Simulation summary

Fe<sub>2</sub>GaO<sub>4</sub> [No. 74] was studied in WC, where its maximum local spin moment equals 3.632 μ_B. Within DFT (PBE), Be15Cr6Pd8 [I-42m] is found to have a maximum local spin moment of 2.830 μ_B. Within HSEsol, La<sub>2</sub>NiSiO<sub>6</sub> [No. 2] is found to have a maximum local spin moment of 1.718 μ_B. Gd<sub>3</sub>Pt<sub>2</sub>Al<sub>2</sub> [No. 57] was studied in PBE+U, where its maximum local spin moment equals 7.020 μ_B. KCr<sub>3</sub>O<sub>8</sub> [No. 12] (+2% uniaxial strain along [001], other dimensions held) was studied in DFT-LDA, where its maximum local spin moment equals 1.711 μ_B. CdNiFe<sub>4</sub>O<sub>8</sub> [No. 160] (on the lattice of MgNiFe4O8) was studied in LDA+U, where its maximum local spin moment equals 4.185 μ_B. Within PBEsol+U, nickel chromate [No. 63] is found to have a maximum local spin moment of 1.537 μ_B. NiWO4 [P2/c] (+1.5% biaxial strain in the (001) plane) was studied in mBJ, where its maximum local spin moment equals 1.808 μ_B. In the lab, unstrained NiWO4 (P2/c) shows an ordered moment of 2.25 μB (single crystal, for Ni, single-crystal neutron diffraction). Within DFT (r2SCAN), CdMn<sub>6</sub>CrO<sub>12</sub> [No. 148] is found to have a maximum local spin moment of 3.860 μ_B. Within DFT (r2SCAN), lutetium cobaltite perovskite [No. 62] is found to have a maximum local spin moment of 0.000 μ_B. Within DFT (PBE), LaCo4Si12 [Im-3] is found to have a maximum local spin moment of 0.000 μ_B. Within hybrid DFT (HSE06), LaTiAl<sub>2</sub>O<sub>6</sub> [No. 155] is found to have a maximum local spin moment of 0.769 μ_B. Within PBEsol+U, magnesium ferrite [No. 141] is found to have a maximum local spin moment of 4.368 μ_B. Measurements on MgFe2O4 (spinel, Fd-3m) find an ordered moment of 3.89 μB (for Fe, Fe3+ on tetrahedral A site, 14 mol% Mg on A sites, neutron diffraction). Within PBE+U, Ba<sub>2</sub>SrV<sub>2</sub>O<sub>7</sub> [No. 139] is found to have a maximum local spin moment of 0.980 μ_B. MgNiO<sub>2</sub> [No. 12] (+1.5% biaxial strain in the (001) plane) was studied in WC+U, where its maximum local spin moment equals 1.801 μ_B. Within PBE+D3(BJ), MoVS<sub>3</sub>Te [No. 156] (-1.2% biaxial strain in the (0001) plane) is found to have a maximum local spin moment of 0.596 μ_B, a strain energy per atom of 4.042 meV/atom and an average in-plane normal stress (+ tensile, − compressive) of -2.784 GPa. SrV<sub>3</sub>O<sub>6</sub> [No. 160] was studied in DFT (r2SCAN), where its maximum local spin moment equals 1.650 μ_B. Within DFT (r2SCAN), neodymium oxyselenide [No. 164] (+1% biaxial strain in the (0001) plane) is found to have a maximum local spin moment of 2.679 μ_B. β-MnO2 [P42/mnm] (-1% biaxial strain in the (001) plane) was studied in hybrid DFT (HSE06), where its maximum local spin moment equals 2.511 μ_B. In experiments on unstrained MnO2 (rutile, P42/mnm), the ordered moment is 2.34 μB (for Mn, neutron scattering). Y<sub>2</sub>Mn<sub>2</sub>S<sub>7</sub> [No. 227] (spins ferromagnetic) was studied in PBE+U, where its maximum local spin moment equals 3.745 μ_B. RbMnVF<sub>6</sub> [No. 74] was studied in DFT (r2SCAN), where its maximum local spin moment equals 4.600 μ_B. Within DFT (r2SCAN), Ba4V2O7 [P21/c] is found to have a maximum local spin moment of 1.730 μ_B. Within hybrid DFT (HSE06), a sheet of Ge2MoCrSe6 (remark: not the ground state) is found to have a maximum local spin moment of 3.309 μ_B. Ti<sub>3</sub>VO<sub>8</sub> [No. 186] was studied in DFT (PBE), where its maximum local spin moment equals 0.659 μ_B. Co7Zn3Ga4 [R3] was studied in DFT (PBE), where its maximum local spin moment equals 1.120 μ_B. Within DFT (PBEsol), CuMnO2 [P-1] (at 5 GPa) is found to have a maximum local spin moment of 3.413 μ_B. Measurements on CuMnO2 (triclinic low-temperature crednerite (C-1 setting), P-1) at ambient pressure find an ordered moment of 3.03 μB (for Mn, 4 K, neutron powder diffraction). Within RPBE, AlBiFe2O6 [R3] (on the lattice of ScBiFe2O6) is found to have a maximum local spin moment of 3.809 μ_B. Within hybrid DFT (HSE06), LiCrS<sub>2</sub> [No. 12] (+0.8% biaxial strain in the (001) plane) is found to have a maximum local spin moment of 2.983 μ_B. When unstrained LiCrS2 (P-3m1) is measured, the ordered moment is 2.26 μB (for Cr, powder neutron diffraction). Within DFT (r2SCAN), KCrGeO<sub>4</sub> [No. 198] is found to have a maximum local spin moment of 2.760 μ_B. Co<sub>3</sub>Mn<sub>2</sub>RuO<sub>8</sub> [No. 12] was studied in DFT (r2SCAN), where its maximum local spin moment equals 3.790 μ_B. Within DFT (PBE), SrCu<sub>2</sub>B<sub>2</sub>O<sub>6</sub> [No. 140] (+3% biaxial strain in the (100) plane) (remark: not the ground state; doubtful) is found to have a maximum local spin moment of 0.001 μ_B, a strain energy per atom of 5.684 meV/atom and an average in-plane normal stress (+ tensile, − compressive) of 3.750 GPa. Within PBE+U, Zn4CoGaO7 [P63/mmc] is found to have a maximum local spin moment of 3.090 μ_B.